Calculated properties

We ran DFT (PBEsol) on ordered In0.5Ga0.5N in P3m1 (-1.2% [0001] uniaxial strain) and found that its a-axis length is 3.365 Å, its lattice parameter c is 5.435 Å, its crystal density is 6.624 g/cc, its mean NN distance is 1.988 Å, its shortest N nearest-neighbour distance is 1.915 Å and its distance from N to its farthest first-shell neighbor is 2.160 Å. Experiment gives unstrained NiF2 (P42/mnm) a = 4.65, c = 3.084 Å (diffraction) and a density of 4.72 g/cm³ (pycnometry in benzene). We ran DFT (PBEsol) on rutile NiF2 ((001) plane strained biaxially by +1%) (remark: doubtful) and found that its a-axis length is 4.612 Å, its lattice parameter c is 3.031 Å, its crystal density is 4.982 g/cc, its mean NN distance is 1.967 Å, its shortest Ni nearest-neighbour distance is 1.967 Å and its distance from Ni to its farthest first-shell neighbor is 1.993 Å. Measurements on Cd2Mn3O8 (C2/m) find a = 10.8, b = 5.8, c = 4.93 Å (powder X-ray diffraction, on the paper's own axes). When Cd2Mn3O8 in C2/m ((010) plane strained biaxially by -1.5%) is calculated with DFT (LDA), the a-axis length is 10.46 Å, the b lattice parameter is 5.795 Å, the lattice parameter c is 4.788 Å, the crystal density is 6.277 g/cc, the mean NN distance is 1.895 Å and the shortest O nearest-neighbour distance is 1.829 Å. We ran DFT (r2SCAN) on TaNbAl6 in C2/m (+0.8% uniaxial strain along [001]) and found that its a-axis length is 14.31 Å, its b lattice parameter is 3.827 Å, its lattice parameter c is 9.430 Å, its crystal density is 5.742 g/cc, its mean NN distance is 2.707 Å and its shortest Ta nearest-neighbour distance is 2.711 Å.